Compound & Symmetry & System & Method & Remark & Result & experiment \\
\hline
CrSeS & P3m1 & on the lattice of VSeS & rev-vdW-DF2 & - & single-crystal elastic constant C12 43.21 GPa; single-crystal elastic constant C13 25.32 GPa; single-crystal elastic constant C33 32.45 GPa; single-crystal elastic constant C44 12.37 GPa; highest spin moment of any atom 2.269 μB; Poisson's ratio ν$_H$ in the Hill approximation 0.287 & - \\
1T-NbS$_2$ & - & pressure: 1.5 GPa & GFN1-xTB (tight binding) & - & DOS within ~0.2 eV of E$_F$ 1.077 states/eV per atom; ⟨v$_F$⟩ 2.173 10⁵ m/s & - \\
Ti$_4$Zr$_4$CN & C2/m, monoclinic & - & PET-OMat-S (machine-learned potential) & - & volume per atom 16.9 Å3/atom & - \\
NpBr$_4$ & I4$_1$/amd, tetragonal & - & SevenNet-0 (machine-learned potential) & - & G$_{VRH}$ 8.34 GPa; Young's modulus (Voigt–Reuss–Hill average) 21.89 GPa; single-crystal elastic constant C11 57.15 GPa; single-crystal elastic constant C12 7.72 GPa; single-crystal elastic constant C13 10.34 GPa; single-crystal elastic constant C33 20.96 GPa & - \\
Fe$_2$PdNi$_5$ & Pbam, orthorhombic & biaxially strained by -1% in the (001) plane & MACE-MPA-0 (machine-learned potential) & - & volume per atom 11.7 Å3/atom & - \\
Ba$_2$SiO$_2$S$_2$ & P2$_1$/m, monoclinic & - & MACE-MPA-0 (machine-learned potential) & - & volume per atom 23.0 Å3/atom & - \\
Sr3ZnO4 & Amm2 & - & HSE06 & - & calculated electronic band gap 3.26 eV & - \\
Sr2NbN3 & C2/c & - & M08-HX & - & calculated smallest direct gap 5.743 eV & - \\
MgPb$_3$SnTe$_5$ & R3m, rhombohedral & ordered R3m structure with 29% unlike-atom pairs & GAM & - & calculated electronic band gap 0.58 eV & - \\
PdAg2Sn4 & C2/m & - & HSE06 & - & DOS within ~0.2 eV of E$_F$ 0.303 states/eV per atom & - \\
K$_2$SiAsP & Ima2, orthorhombic & - & PBEsol & - & calculated smallest direct gap 1.478 eV & - \\
Rh$_8$CuNi & P4/mmm, tetragonal & pressure: 16 GPa & r2SCAN+rVV10 & - & DOS within ~0.2 eV of E$_F$ 1.195 states/eV per atom & - \\
Al$_3$BP$_3$Sb & Amm2, orthorhombic & - & OFR2 & - & calculated smallest direct gap 1.028 eV & - \\
Sc$_4$Bi$_2$SeS & I$\bar{4}$m2, tetragonal & - & r2SCAN+D3(BJ) & - & formation energy -1.36 eV per atom & - \\
AgAlSiTe$_4$ & I$\bar{4}$, tetragonal & under uniaxial strain of +2.4% in the [001] direction, other dimensions fixed & SCAN+rVV10 & - & conduction-band effective mass 0.48 mₑ & - \\
C$_7$H$_7$ClO$_4$ & P$\bar{1}$, triclinic & pressure: 0.5 GPa & rVV10 & - & volume per atom 9.7 Å3/atom & C7H7ClO4 (P-1) at ambient pressure: volume = 10.36 Å³/atom (120 K, diffraction) \\
C$_6$H$_4$N$_2$O & P2$_1$/c, monoclinic & pressure: 2 GPa & HSE06+D3 & - & longest center-to-vertex distance in the O coordination polyhedron 1.285 angstrom; relative change in volume ΔV/V$_0$ -9.876 % & - \\
MnCo7 & Fm-3m & +2% biaxial strain in the (001) plane & PBEsol & doubtful & E$_{strained}$ − E$_{unstrained}$ 6.809 meV atom⁻¹ & - \\
bcc Al & - & pressure: 5 GPa & AM05 & - & DOS within ~0.2 eV of E$_F$ 0.397 states/eV per atom; ⟨v$_F$⟩ 15.91 10⁵ m/s & - \\
EuCu2Ga2 & P4/nmm & - & PBEsol & - & DOS within ~0.2 eV of E$_F$ 1.267 states/eV per atom; spin polarization near the Fermi level 60.55 %; highest spin moment of any atom 6.694 μB & - \\
Cd$_5$S$_2$SeTe$_2$ & R$\bar{3}$m, rhombohedral & - & r²SCAN & - & calculated electronic band gap 0.00 eV & - \\
PuSi & F$\bar{4}$3m, cubic & - & PBEsol & not the ground state & DOS within ~0.2 eV of E$_F$ 5.597 states/eV per atom; ⟨v$_F$⟩ 0.723 10⁵ m/s; spin polarization near the Fermi level 79.65 %; highest spin moment of any atom 4.665 μB; relative energy E$_{rel}$ (reference: Pnma structure) 1322 meV atom⁻¹ & - \\
FePd$_3$Ni$_4$ & I4/mmm, tetragonal & - & vdW-DF-cx & - & DOS within ~0.2 eV of E$_F$ 0.985 states/eV per atom; spin polarization near the Fermi level -62.65 %; highest spin moment of any atom 3.008 μB & - \\
PtSbSe & Pmn2$_1$, orthorhombic & - & r²SCAN & - & volume per atom 22.6 Å3/atom & - \\
TiAu4 & I4/m & +1% uniaxial strain along [100] & HSE06 & - & calculated electronic band gap 0.00 eV & - \\
Ba2HFBr2 & P-4m2 & - & PBEsol & - & calculated electronic band gap 3.63 eV & - \\
HfCo$_6$Ge$_6$ & P6/mmm, hexagonal & - & r²SCAN & - & formation energy -0.17 eV per atom & - \\
C$_5$H$_{10}$N$_2$O$_6$ & P2$_1$, monoclinic & pressure: 4 GPa & M06-2X & - & calculated electronic band gap 9.56 eV & - \\
Bi2SnMg & P4/mmm & - & PET-OMat-S (machine-learned potential) & - & volume per atom 28.6 Å3/atom & - \\
Cu3Sn & P63/mmc & +1.5% shear strain between [0001] and [11-20] & PET-OMat-S (machine-learned potential) & - & E$_{strained}$ − E$_{unstrained}$ 0.496 meV atom⁻¹; shear stress 0.761 GPa & - \\
Mg$_6$TiO$_8$ & Fm$\bar{3}$m, cubic & under uniaxial strain of -1% in the [001] direction & r²SCAN & doubtful & conduction-band effective mass 3.11 mₑ & - \\
Te & Pm$\bar{3}$m, cubic & - & PET-MAD-S 1.6 (machine-learned potential) & - & incompressibility 48 GPa & Te (P3121): bulk modulus = 23.3 GPa (298 K) \\